Computed values

Experiment gives PbSb2O6 (P-31m) at ambient pressure a volume of 14.49 Å³/atom (diffraction). With revPBE, we obtain for rosiaite-type PbSb<sub>2</sub>O<sub>6</sub> (at 3 GPa) a V/N of 15 Å³ per atom.